DFT results

Compound & Space group & Case & Functional & Remark & Result & experimental value \\
\hline
AsSc$_{3}$Te$_{2}$ & R$\bar{3}$m, no. 166 & - & a calculation of the electrons' pair interaction (RPA screening on LDA's bands) & - & dimensionless screened Coulomb repulsion μ 0.38 & - \\
ZrSnO3 & R-3 & - & HSE06+D3 & - & theoretical E$_{gap}$ 2.82 eV & - \\
digallium triselenide & P$\bar{3}$m1, no. 164 & - & HSE06+D3 & - & theoretical E$_{gap}$ 0.00 eV & Ga2Se3 (β, Cc): band gap 1.96 eV (300 K, indirect, electroabsorption) \\
YCuSb2 & P4/nmm & (100) surface & DFT-PBEsol & - & E$_{surf}$ 0.97 J/m^2 & - \\
AsCu & P6$_{3}$/mmc, no. 194 & - & isotropic Eliashberg theory in r2SCAN & - & T$_{c}$ (isotropic Migdal–Eliashberg) 5.0 K & - \\
Al2MoO6 & P42/mnm & - & hybrid DFT (HSE06) & - & theoretical minimum direct band gap 2.21 eV; theoretical SOC-corrected band gap 2.21 eV & - \\
FePd$_{6}$ & R$\bar{3}$m, no. 166 & - & DFT (r2SCAN) & the magnetic order is undecided & highest magnetic moment on any atom 3.60 μB; magnetic polarization J 0.54 T; absolute spin polarisation at the Fermi level 2 %; energy change from FM to the most stable non-FM ordering 2 meV per magnetic atom & - \\
AsInTe$_{3}$ & R3m, no. 160 & - & r2SCAN+rVV10 & - & average volume per atom 32.6 Å^3/atom & - \\
GaSb$_{3}$SnZn & Imm2, no. 44 & - & Meep, on r2SCAN+rVV10 & - & ER of the wire-grid polarizer (WGP) at 193 nm 11.2 dB; 193 nm transmittance as a wire-grid polarizer 28 % & - \\
sylvanite (AgAuTe$_{4}$) & - & (21$\bar{2}$) slab & r2SCAN+rVV10 & - & vacuum work function 4.94 eV & - \\
Cd$_{2}$SiTe$_{4}$(301) & I$\bar{4}$2m, no. 121 & - & r2SCAN+rVV10 & - & E$_{surf}$ 0.38 J/m^2 & - \\
BiBrCdSe$_{2}$ & Pnma, no. 62 & - & evGW0 from r2SCAN & - & minimum vertical QP gap in eigenvalue-only self-consistent GW with fixed W (evGW0) 2.46 eV & - \\
GeIn$_{2}$MgN$_{4}$ & I$\bar{4}$2m, no. 121 & temperature: 900 & r2SCAN+rVV10 & - & r2SCAN BTE lattice thermal conductivity along c at 900 K 15.72 W m⁻¹ K⁻¹ & - \\
α-gallium germanium telluride & - & - & r2SCAN+D4 & without LO-TO splitting & highest-frequency Γ mode without LO–TO splitting 297 cm-1 & highest zone-centre phonon 296 cm⁻¹ (alpha, trigonal layered, 300 K, Raman scattering) \\
1T-SSeSn & - & - & r2SCAN+rVV10 & - & formation energy from the elements -0.47 eV per atom & - \\
RbF3 & P212121 & - & DFT (r2SCAN) & - & average volume per atom 18.1 Å^3/atom & - \\